First-principles data

HSE06 hybrid DFT predicts that a Cu atom occupying a Si lattice site (Cu_Si) in eulytite (Bi₄Si₃O₁₂) (on 1 of 6 sublattice sites) has a calculated width of the largest electronic gap close to EF of 3.080 eV, a calculated energy gap between occupied and unoccupied states of 0.000 eV, a net magnetic moment of the simulation cell (spin only) of 1 Bohr magnetons and a largest local magnetic moment (spin contribution) of 0.103 Bohr magnetons. Experimentally, undoped Bi4Si3O12 (I-43d) has an optical gap of 4.35 eV (single crystal, transmission cut-off wavelength). r2SCANh predicts that Ru substituting for Ti in Ruddlesden-Popper Sr2TiO4 (space group I4/mmm) (1 in 5) (remark: doubtful) has a calculated width of the largest electronic gap close to EF of 1.556 eV. When undoped Sr2TiO4 (I4/mmm) is measured, the band gap is 3.52 eV (powder, 295 K, diffuse reflectance). DD-r2SCANH gives KNiRhCl₆ (space group P312, #149) a calculated width of the largest electronic gap close to EF of 4.548 eV, a calculated energy gap between occupied and unoccupied states of 4.548 eV and a largest local magnetic moment (spin contribution) of 1.719 Bohr magnetons. GGA-PBEsol predicts that the neutral Rb vacancy (V_Rb) (5-fold site) in RbSO₂H (space group C2/m, #12) (40-atom simulation cell) (remark: doubtful: the cell isn't fully relaxed) has a calculated width of the largest electronic gap close to EF of 3.124 eV and a calculated energy gap between occupied and unoccupied states of 0.000 eV. HSE06 hybrid DFT predicts that the neutral Hg vacancy (V_Hg) in Hg₃S₂F₂ (space group I2₁3, #199) (28-atom simulation cell) (remark: doubtful: the cell, or its vacuum, may be too small for this result) has a calculated width of the largest electronic gap close to EF of 3.092 eV and a calculated energy gap between occupied and unoccupied states of 3.092 eV. HSE06 hybrid DFT predicts that CaInAlF₆ (space group P312, #149) has a calculated width of the largest electronic gap close to EF of 5.246 eV and a calculated energy gap between occupied and unoccupied states of 5.246 eV. DFT-LDA predicts that neutral interstitial O (Oᵢ) in LaZrNO₂ (space group Pnma, #62) (40-atom simulation cell) has a calculated width of the largest electronic gap close to EF of 1.664 eV and a calculated energy gap between occupied and unoccupied states of 1.664 eV. Experimentally, undoped LaZrNO2 (Pnma) has a band gap of 2.8 eV. GGA-PBEsol gives neutral interstitial O (Oᵢ) in HfV₂WO₁₀ (space group P4, #75) (28-atom simulation cell) a calculated width of the largest electronic gap close to EF of 0.907 eV and a calculated energy gap between occupied and unoccupied states of 0.907 eV. HSE06 hybrid DFT gives a Ni atom occupying a Cu lattice site (Ni_Cu) in CuPN₂ (space group I4̄2d, #122) (on 1 of 16 sublattice sites) a calculated width of the largest electronic gap close to EF of 2.829 eV, a calculated energy gap between occupied and unoccupied states of 2.829 eV, a net magnetic moment of the simulation cell (spin only) of 1 Bohr magnetons and a largest local magnetic moment (spin contribution) of 0.930 Bohr magnetons. r2SCANh predicts that a neutral Cd interstitial in Cd5HgSSe5 (space group R3) (24-atom cell) has a calculated width of the largest electronic gap close to EF of 1.314 eV and a calculated energy gap between occupied and unoccupied states of 1.314 eV. HSE06 hybrid DFT predicts that Sc₃In₂AlN₆ (space group P3̄m1, #164) has a calculated width of the largest electronic gap close to EF of 2.678 eV and a calculated energy gap between occupied and unoccupied states of 2.678 eV. HSE06 hybrid DFT gives Te substituting for Sb (site 3 of 3) in Al8As5Sb3 (space group P1) (1 in 6) a calculated width of the largest electronic gap close to EF of 1.671 eV and a calculated energy gap between occupied and unoccupied states of 0.000 eV. HSEsol predicts that Ag₂HgSiS₄ (space group I4̄2m, #121) has a calculated width of the largest electronic gap close to EF of 1.554 eV and a calculated energy gap between occupied and unoccupied states of 1.554 eV. HSE06 hybrid DFT gives a neutral N vacancy (site 2 of 4) in In3AlN4 (space group Pmn21) (32-atom cell) a calculated width of the largest electronic gap close to EF of 1.657 eV and a calculated energy gap between occupied and unoccupied states of 0.000 eV. PBE0 gives In₄PAsSb₂ (space group I4̄2m, #121) a calculated width of the largest electronic gap close to EF of 0.873 eV and a calculated energy gap between occupied and unoccupied states of 0.873 eV. GGA-PBEsol predicts that the neutral Ge vacancy (V_Ge) (site 1 of 5) in Sn₂Ge₅Se₂Te₅ (space group Cm, #8) (42-atom simulation cell) has a calculated width of the largest electronic gap close to EF of 0.398 eV and a calculated energy gap between occupied and unoccupied states of 0.000 eV. r2SCAN+rVV10 gives an Au atom occupying a Mg lattice site (Au_Mg) (site 1 of 3) in Mg₂ZnO₃ (space group Cmmm, #65) (on 1 of 16 sublattice sites) a calculated width of the largest electronic gap close to EF of 1.088 eV and a calculated energy gap between occupied and unoccupied states of 1.088 eV. r2SCAN meta-GGA predicts that Cd substituting for Tl in LiTlSe2 (space group I-42d) (1 in 8) has a calculated width of the largest electronic gap close to EF of 1.213 eV and a calculated energy gap between occupied and unoccupied states of 0.000 eV. HSE06 hybrid DFT gives HfTi2SiO8 (space group P2) a calculated width of the largest electronic gap close to EF of 4.178 eV and a calculated energy gap between occupied and unoccupied states of 4.178 eV. r2SCAN+D4 predicts that neutral Te on the Se site (Te_Se) (site 7 of 7) in Ga₇AlTeSe₇ (space group P3m1, #156) (48-atom simulation cell) has a calculated width of the largest electronic gap close to EF of 1.081 eV and a calculated energy gap between occupied and unoccupied states of 1.081 eV. HSE06 hybrid DFT predicts that Te substituting for Sb (site 5 of 5) in In2Al6As3Sb5 (space group R3m) (1 in 15) has a calculated width of the largest electronic gap close to EF of 0.206 eV and a calculated energy gap between occupied and unoccupied states of 0.000 eV. DD-r2SCANH predicts that Cd substituting for Zn in Ag2Zn2TeO6 (space group C2/m) (1 in 8) has a calculated width of the largest electronic gap close to EF of 2.987 eV and a calculated energy gap between occupied and unoccupied states of 2.987 eV. r2SCAN+D3(BJ) predicts that Sc substituting for Po in PoSbBr (space group P3m1) (1 in 9) has a calculated width of the largest electronic gap close to EF of 0.510 eV and a calculated energy gap between occupied and unoccupied states of 0.000 eV. DD-PBE0 predicts that RaHN (space group I4mm) has a calculated width of the largest electronic gap close to EF of 2.091 eV and a calculated energy gap between occupied and unoccupied states of 2.091 eV. HSE06 hybrid DFT gives neutral Hf on the Ge site (Hf_Ge) in HfGe₃Si₂N₈ (space group R3m, #160) (28-atom simulation cell) a calculated width of the largest electronic gap close to EF of 3.064 eV and a calculated energy gap between occupied and unoccupied states of 3.064 eV. rev-vdW-DF2 gives neutral S on the Ge site (S_Ge) in Li₂MgGeS₄ (space group I4̄, #82) (32-atom simulation cell) a calculated width of the largest electronic gap close to EF of 1.000 eV and a calculated energy gap between occupied and unoccupied states of 1.000 eV. DD-r2SCANH gives a Bi atom occupying a Sn lattice site (Bi_Sn) in Zr₃SnO₈ (space group P4̄3m, #215) (on 1 of 4 sublattice sites) a calculated width of the largest electronic gap close to EF of 2.365 eV, a calculated energy gap between occupied and unoccupied states of 1.981 eV, a net magnetic moment of the simulation cell (spin only) of 1 Bohr magnetons and a largest local magnetic moment (spin contribution) of 0.169 Bohr magnetons. PBEsol+U+D3 gives an Ag atom occupying a Cu lattice site (Ag_Cu) in elpasolite Rb₂NaCuF₆ (on 1 of 4 sublattice sites) a calculated width of the largest electronic gap close to EF of 4.635 eV and a calculated energy gap between occupied and unoccupied states of 0.799 eV. HSE06 hybrid DFT gives a Cl atom occupying a F lattice site (Cl_F) (next to 1 Hf and 1 Li) in Li₂CaHfF₈ (space group I4̄, #82) (on 1 of 32 sublattice sites) a calculated width of the largest electronic gap close to EF of 7.396 eV and a calculated energy gap between occupied and unoccupied states of 7.396 eV. DSH predicts that NaLiY2F8 (space group Cmcm) has a calculated width of the largest electronic gap close to EF of 13.30 eV and a calculated energy gap between occupied and unoccupied states of 13.30 eV. AM05 gives Se substituting for P (site 2 of 5) in InAl4P5 (space group Cm) (6.67% Se) a calculated width of the largest electronic gap close to EF of 1.487 eV and a calculated energy gap between occupied and unoccupied states of 0.000 eV. r2SCAN+D4 predicts that Cs2SrCdCl6 (space group Fm-3m) has a calculated width of the largest electronic gap close to EF of 4.974 eV and a calculated energy gap between occupied and unoccupied states of 4.974 eV.